DFT results

r2SCAN0 run on MoPt2-type VPt2 in Immm finished: volume = 14.7 Å³ per atom [lab value: volume 14.39 Å³/atom (diffraction)]
LAK run on tetragonal dimanganese antimonide finished: volume = 20.4 Å³ per atom [lab value: volume 18.17 Å³/atom (diffraction)]